Cu3In2 (C2/m) | PET-OMAD-S (machine-learned potential) | lowest ω<sub>opt</sub>(Γ) (< 0 if imaginary) 42.72 cm⁻¹
HfPtSSe<sub>3</sub> (Cm, #8) | LAK | effective mass of electrons 0.50 m_0
ordered Si<sub>0.5</sub>Ge<sub>0.5</sub>O<sub>2</sub> (I-4, #82) | r2SCAN | incompressibility 28 GPa
BaPbTe<sub>2</sub> (P4/mmm, #123) | PBEsol | effective mass of electrons 0.14 m_0
MgTiIrAl (F-43m, #216) | N12 | effective mass of electrons 0.88 m_0
Fe<sub>5</sub>Ge (P-3m1, #164) | mBEEF | theoretical E<sub>g</sub> 0.00 eV
CrRh<sub>2</sub>Pb (I4/mmm, #139) | PBEsol (remark: doubtful) | magnetocrystalline anisotropy energy (positive for an easy axis) -0.069 meV per atom | magnetocrystalline anisotropy constant K (K > 0 for an easy axis) -0.713 MJ/m³
Mn<sub>8</sub>N (Fm-3m, #225) | MACE-MPA-0 (machine-learned potential) | cell volume per atom 10.8 Å3/atom
Cd2Zn3SeSTe3 (Cm), Cm order with 56% unlike pairs | r2SCAN | theoretical E<sub>g</sub> 0.58 eV
Pb<sub>2</sub>MgSn<sub>2</sub>S<sub>5</sub> (R-3m, #166) | SCAN+rVV10 (remark: doubtful: the gap is so narrow that the bands may be crossed or inverted) | theoretical smallest direct gap 0.442 eV
Ti<sub>5</sub>Ga<sub>3</sub> (Cmmm, #65) | rMS-RPBEl | density of states within about 0.2 eV of the Fermi energy 0.886 states/eV per atom
BeHg<sub>3</sub>S<sub>4</sub> (P-43m, #215) | rSCAN | cell volume per atom 22.5 Å3/atom
ordered MoS<sub>1.5</sub>Te<sub>0.5</sub>, 2D slab | WC | theoretical E<sub>g</sub> 1.40 eV
LiAgIn<sub>2</sub>Se<sub>4</sub> (I-4, #82), +2% biaxial strain in the (100) plane, other dimensions held | r2SCAN | effective mass of electrons 0.15 m_0
ordered Ga<sub>0.2</sub>Al<sub>0.8</sub>N (I4/m, #87), -4.5% uniaxial strain along [100] | mBJ | reciprocal of the direction-averaged inverse hole effective mass 0.653 m_0
Cd3MgS2Se2 (R-3m) | HSE06 | theoretical E<sub>g</sub> 1.18 eV
ZrNbMn<sub>2</sub> (I4<sub>1</sub>/amd, #141), spins alternating (110) planes | BEEF-vdW | net magnetic moment μ 0.00 μB/atom
W2Ru5Cu (Amm2) | HSE06 (remark: without LO-TO splitting) | highest Γ-point phonon frequency 262 cm⁻¹
Fe<sub>3</sub>Co<sub>3</sub>Pt<sub>2</sub> (P4mm, #99) | r2SCAN | density of states within about 0.2 eV of the Fermi energy 0.480 states/eV per atom | spin polarisation in the vicinity of the Fermi level -42.64 % | maximum spin magnetic moment on a single atom 3.251 μ_B
Ga<sub>2</sub>O<sub>3</sub> (gallium(III) oxide) (C2/m, #12) | PBEsol | theoretical smallest direct gap 1.119 eV; vs lab value: Ga2O3 (β, monoclinic, C2/m): smallest direct gap 4.76 eV
Ni<sub>3</sub>CuAl<sub>6</sub> (P3m1, #156), +1.5% shear strain between [1-100] and [0001] | SevenNet-0 (machine-learned potential) | energy relative to the unstrained structure 0.336 meV per atom | σ<sub>shear</sub> 0.510 GPa
CaCdAs (C2/m, #12) | SCAN (remark: doubtful: it includes the strain energy of another functional's geometry) | E<sub>form</sub> -0.84 eV/atom
RhCo2Ni2Al5 (P4/mmm) | HSE06 | cell volume per atom 11.8 Å3/atom
FeTeMoO<sub>6</sub> (P2<sub>1</sub>2<sub>1</sub>2, #18) | r2SCAN (remark: not the ground state) | maximum spin magnetic moment on a single atom 3.543 μ_B
TaW<sub>3</sub>S<sub>3</sub>Se<sub>5</sub> (P3m1, #156) | rev-vdW-DF2 | density of states within about 0.4 eV of the Fermi energy 0.224 states/eV per atom
CdTe (cadmium telluride) (I4/mmm, #139) | rVV10 | density of states within about 0.2 eV of the Fermi energy 0.377 states/eV per atom | mean Fermi speed 5.595 10⁵ m/s
ordered PbCd<sub>0.5</sub>Zn<sub>0.5</sub>Se<sub>2</sub> (P3m1, #156) | r2SCAN | cell volume per atom 31.6 Å3/atom
Sc<sub>5</sub>SiTe<sub>4</sub> (I4/m, #87) | PBEsol | lowest ω<sub>opt</sub>(Γ) (< 0 if imaginary) 60.64 cm⁻¹
C<sub>7</sub>H<sub>10</sub>N<sub>2</sub>O<sub>2</sub> (P-1, #2), at 6 GPa | r2SCAN+D3(BJ) (remark: doubtful: two programs disagree under rVV10) | unit-cell parameter a 5.725 angstrom
Ga<sub>2</sub>AlB<sub>2</sub>P<sub>5</sub> (R3m, #160), on the lattice of Ga2AlB2As5 | HSE06 | theoretical E<sub>g</sub> 1.43 eV
C<sub>20</sub>H<sub>14</sub>MnS<sub>10</sub> (P-1, #2) | CAM-B3LYP | maximum spin magnetic moment on a single atom 3.850 μ_B
stannite Cu2HgGeS4 (I-42m), -1% biaxial strain in the (100) plane | r2SCAN+D3(BJ)-ATM+SOC | cell volume per atom 19.5 Å3/atom; vs lab value: unstrained Cu2HgGeS4 (I-42m): volume 19.84 Å³/atom (diffraction)